Calculated properties

hexagonal cerium nickel boride (CeNi3B2) (space group P6/mmm) was studied in DFT-LDA, where its DOS near EF (about ±0.2 eV) equals 1.454 states/eV per atom. Within GGA-PBEsol, cubic intermetallic V3Fe (space group Pm-3n) (remark: doubtful) is found to have a DOS near EF (about ±0.2 eV) of 0.759 states/eV per atom. Within vdW-DF-cx, orthorhombic iron scandium silicide (FeSc2Si2) (space group Immm) is found to have a DOS near EF (about ±0.2 eV) of 0.676 states/eV per atom. Within PBEsol+SOC, cubic intermetallic DyAuPb (space group F-43m) is found to have a DOS near EF (about ±0.2 eV) of 2.629 states/eV per atom, a largest atomic spin magnetic moment of 4.532 μ_B and a magnitude of the largest atomic orbital magnetic moment of 3.132 μ_B. cubic chromium bismuth oxide (CrBiO3) (space group Pm-3m) (lattice fixed to that of TiBiO3) was studied in DFT-LDA, where its DOS near EF (about ±0.2 eV) equals 0.268 states/eV per atom, its electron spin polarization in an energy window around EF equals 67.40 % and its largest atomic spin magnetic moment equals 2.503 μ_B. In the lab, unstrained CrBiO3 (C2/c) shows an ordered moment of 2.55 μB (for Cr, by neutron diffraction). Within DFT-LDA, hexagonal intermetallic NbAu2 (space group P6/mmm) (-4.5% (11-20) biaxial strain, out-of-plane dimension fixed) is found to have a DOS near EF (about ±0.2 eV) of 0.299 states/eV per atom. Within PBEsol+SOC, tetragonal intermetallic Co2CuAl (space group P4/mmm) is found to have a DOS near EF (about ±0.2 eV) of 1.160 states/eV per atom, a largest atomic spin magnetic moment of 0.953 μ_B and a magnitude of the largest atomic orbital magnetic moment of 0.060 μ_B. hexagonal intermetallic Pd3Co (space group P63/mmc) (+1.5% (0001) biaxial strain) was studied in mBEEF, where its DOS near EF (about ±0.2 eV) equals 1.132 states/eV per atom, its electron spin polarization in an energy window around EF equals -78.06 % and its largest atomic spin magnetic moment equals 2.277 μ_B. Experiment gives unstrained Pd3Co (phase not stated) an ordered moment of 1.92 μB (for Co, neutron diffraction). V3Ni2GeSi4 (space group Amm2) was studied in GGA-PBEsol, where its DOS near EF (about ±0.2 eV) equals 0.666 states/eV per atom. Within optB88-vdW, trigonal Ge2Ga2Te5 (space group P-3m1) (-0.5% (0001) biaxial strain) is found to have a DOS near EF (about ±0.2 eV) of 0.355 states/eV per atom. beta-MoB2 was studied in r²SCAN, where its DOS near EF (about ±0.2 eV) equals 0.298 states/eV per atom. Within HSE, orthorhombic intermetallic Nb5VCoAu (space group Pmm2) is found to have a DOS near EF (about ±0.2 eV) of 0.833 states/eV per atom. Within r²SCAN, V2CoGa (space group Immm) (+2.25% shear strain between [001] and [010]) is found to have a DOS near EF (about ±0.2 eV) of 0.914 states/eV per atom, a mean Fermi speed of 2.553 10⁵ m/s, an E(ε) − E(0) of 1.856 meV atom⁻¹ and a shear stress τ of 2.133 GPa. Within v2-sregTM, trigonal cobalt gallium selenide (Co2Ga2Se5) (space group P-3m1) (at p = 3 GPa) (remark: doubtful) is found to have a DOS near EF (about ±0.2 eV) of 0.229 states/eV per atom. TiNb4 (space group I4/m) (on the lattice of TiMo4) was studied in AM05, where its DOS near EF (about ±0.2 eV) equals 1.435 states/eV per atom. 1T-TaS2 was studied in SCAN, where its DOS near EF (about ±0.2 eV) equals 0.507 states/eV per atom and its mean Fermi speed equals 5.310 10⁵ m/s. rhombohedral intermetallic Mg4Pt2PdAg (space group R-3m) was studied in r2SCAN+rVV10+SOC, where its DOS near EF (about ±0.2 eV) equals 0.320 states/eV per atom. Within vdW-DF3-opt2, tetragonal ruthenium nitride (Ru2N) (space group I41/amd) is found to have a DOS near EF (about ±0.2 eV) of 1.250 states/eV per atom. Within HSE, cubic intermetallic LaPt3 (space group Pm-3m) is found to have a DOS near EF (about ±0.2 eV) of 0.353 states/eV per atom and a mean Fermi speed of 6.963 10⁵ m/s. Within GGA-PBEsol, WC-type VC is found to have a DOS near EF (about ±0.2 eV) of 0.853 states/eV per atom, a mean Fermi speed of 2.606 10⁵ m/s, an electron spin polarization in an energy window around EF of -12.76 %, an arithmetic mean of the Voigt and Reuss shear moduli of 149.7 GPa, a Hill-averaged Young's modulus of 383.6 GPa and a C11 of 474.8 GPa. Experiment gives VC (Fm-3m) a shear modulus of 157 GPa (298 K) and a Young's modulus of 430 GPa (polycrystal, ultrasonic). cubic magnesium tin nitride (MgSn3N4) (space group Pm-3m) was studied in GGA-PBEsol, where its DOS near EF (about ±0.2 eV) equals 0.203 states/eV per atom, its arithmetic mean of the Voigt and Reuss shear moduli equals 93.78 GPa, its Hill-averaged Young's modulus equals 236.1 GPa, its C11 equals 275.8 GPa, its C12 equals 107.0 GPa and its C44 equals 100.6 GPa. Within DFT-LDA, cubic tungsten silicide (WSi) (space group P213) (+4.5% [111] uniaxial strain, lateral dimensions fixed) is found to have a DOS near EF (about ±0.2 eV) of 0.588 states/eV per atom. Within DFT-LDA, monoclinic hafnium tantalum nitride (Hf3Ta2N5) (space group C2/m) (+3.6% (001) biaxial strain) is found to have a DOS near EF (about ±0.2 eV) of 0.314 states/eV per atom. Within rMS-RPBEl, rhombohedral tantalum niobium vanadium carbide (Ta2Nb2VC5) (space group R3m) is found to have a DOS near EF (about ±0.2 eV) of 0.378 states/eV per atom. Within r²SCAN, tetragonal intermetallic YMn2Sn2 (space group I4/mmm) (remark: not the ground state) is found to have a DOS near EF (about ±0.2 eV) of 0.375 states/eV per atom, an electron spin polarization in an energy window around EF of -43.61 % and a largest atomic spin magnetic moment of 3.958 μ_B. orthorhombic molybdenum manganese boride (MoMn2B4) (space group Immm) was studied in GGA-PBEsol, where its DOS near EF (about ±0.2 eV) equals 0.346 states/eV per atom, its electron spin polarization in an energy window around EF equals -37.45 % and its largest atomic spin magnetic moment equals 1.711 μ_B. tetragonal zirconium sulfide (ZrS) (space group P4/nmm) (+3% (110) biaxial strain) was studied in vdW-DF3-opt2, where its DOS near EF (about ±0.2 eV) equals 0.729 states/eV per atom, its mean Fermi speed equals 4.383 10⁵ m/s, its E(ε) − E(0) equals 27.44 meV atom⁻¹ and its mean in-plane stress (negative in compression) equals 7.713 GPa. SnCd3Se4 (space group I4/mmm) (-3% biaxial strain in the (001) plane, other dimensions held) was studied in SOGGA11, where its DOS near EF (about ±0.2 eV) equals 0.166 states/eV per atom, its E(ε) − E(0) equals 28.07 meV atom⁻¹ and its mean in-plane stress (negative in compression) equals -6.311 GPa. Within SOGGA, tetragonal intermetallic PdNiSn4 (space group P4/mmm) (+2.25% axial strain in the [001] direction) is found to have a DOS near EF (about ±0.2 eV) of 0.402 states/eV per atom, an E(ε) − E(0) of 3.410 meV atom⁻¹ and a uniaxial stress σ (positive in tension) of 2.334 GPa. Within r²SCAN, orthorhombic intermetallic Pd6AgAl2 (space group Fmmm) is found to have a DOS near EF (about ±0.2 eV) of 0.328 states/eV per atom, an arithmetic mean of the Voigt and Reuss shear moduli of 45.68 GPa, a Hill-averaged Young's modulus of 125.4 GPa, a Hill-averaged Poisson ratio of 0.372, a polycrystalline longitudinal sound velocity of 4.745 km/s and a polycrystalline shear wave velocity of 2.140 km/s. rhombohedral magnesium beryllium zinc telluride (Mg2Be2ZnTe5) (space group R3m) (at p = 0.5 GPa) was studied in GGA-PBEsol, where its DOS near EF (about ±0.2 eV) equals 0.251 states/eV per atom. rhombohedral intermetallic Ag2Zn3Tl3 (space group R32) was studied in vdW-DF-cx, where its DOS near EF (about ±0.2 eV) equals 0.361 states/eV per atom.